1. Li2NbSe2 [P-4m2], on the lattice of Li2CrSe2: r2SCAN meta-GGA density of electronic states g(E) within roughly 0.2 eV on either side of the Fermi level 0.965 states/eV per atom
2. ordered ZrSe0.5Te1.5 [P3m1], +0.5% (0001) biaxial strain: DFT-LDA E_strain 0.548 meV per atom, mean in-plane stress (negative in compression) 0.608 GPa
3. In2AlPAs2 [Cm], P = 4 GPa: DFT (PBE) calculated Eg^dir 0.812 eV
4. ordered Cd0.8Zn0.2Se [I-4m2], [001] axis strained uniaxially by +1.6%: DFT (PBEsol) CBM effective mass 0.05 m_e
5. 2H-GaP: PET-MAD-S 1.6+D3(BJ) (machine-learned potential) volume 20 Å³ per atom; vs observed: GaP (F-43m): volume = 20.24 Å³/atom (diffraction)
6. RuCo3GeSi3 [R3], -0.75% biaxial strain in the (0001) plane: DFT (PBEsol) a 6.306 angstrom, cell length c 7.982 angstrom, ρ 7.880 g/cc, average distance from each atom to its closest neighbor 2.327 angstrom, shortest bond length from Si to its first coordination sphere 2.316 angstrom, longest Si–X distance (X = first-shell neighbor) 2.870 angstrom
7. Cd5S4Se [R3m], +0.8% biaxial strain in the (10-10) plane: DFT (PBEsol) cell length c 51.40 angstrom, ρ 4.983 g/cc, average distance from each atom to its closest neighbor 2.542 angstrom, shortest bond length from Se to its first coordination sphere 2.607 angstrom, longest Se–X distance (X = first-shell neighbor) 2.641 angstrom, ε⊥ (normal to the (10-10) plane) -0.893 %
8. Mo [Im-3m]: MS2 density of electronic states g(E) within roughly 0.2 eV on either side of the Fermi level 0.584 states/eV per atom, mean Fermi velocity ⟨vF⟩ 8.136 10⁵ m/s, Hill shear modulus 133.1 GPa, Young's modulus E in the Hill approximation 344.4 GPa, elastic constant C11 497.1 GPa, elastic constant C12 168.2 GPa; vs observed: shear modulus = 126 GPa (bcc), Young's modulus = 324 GPa (wire), C11 = 460 GPa (bcc, single crystal, 298 K), C12 = 176 GPa (bcc)
9. ordered Si0.5Ge0.5 [P3m1]: r2SCAN meta-GGA a 3.907 angstrom, cell length c 12.91 angstrom, ρ 3.920 g/cc, average distance from each atom to its closest neighbor 2.392 angstrom, minimum pair distance r_min around Si sites 2.369 angstrom
10. PbZrO2Se [P4/mmm]: PET-OMat-S (machine-learned potential) volume 19 Å³ per atom
11. ordered SnW0.5Mo0.5S4 [Pmm2], -4.5% (100) biaxial strain: rVV10 longest Sn–X distance (X = first-shell neighbor) 2.723 angstrom, ε⊥ (normal to the (100) plane) 2.118 %
12. ordered Mg0.875Zn0.125O [Cmmm], [100] axis strained uniaxially by -2.25%: HSE06@PBE calculated band gap 5.9 eV
13. TiVO4 [Cm], +1.2% (010) biaxial strain: DFT (PBE) longest V–X distance (X = first-shell neighbor) 2.157 angstrom, ε⊥ (normal to the (010) plane) -0.928 %
14. SrTiI2 [P-3m1]: SevenNet-l3i5 (machine-learned potential) lowest ω_opt(Γ) (< 0 if imaginary) 59.86 1/cm
15. WReS2Se2 [R3m]: MACE-MPA-0 (machine-learned potential) (remark: doubtful: it includes the strain energy of another functional's geometry) formation energy from the elements -0.4 eV atom⁻¹
16. hexagonal La2O3 [P-3m1], +2% (0001) biaxial strain: DFT (PBE) a 4.016 angstrom, cell length c 6.033 angstrom, ρ 6.419 g/cc, average distance from each atom to its closest neighbor 2.474 angstrom, shortest bond length from O to its first coordination sphere 2.404 angstrom, longest O–X distance (X = first-shell neighbor) 2.756 angstrom; vs observed: unstrained La2O3 (P-3m1): density = 6500 kg/m³; unstrained La2O3 (hexagonal, P-3m1): a = 3.94, c = 6.13 Å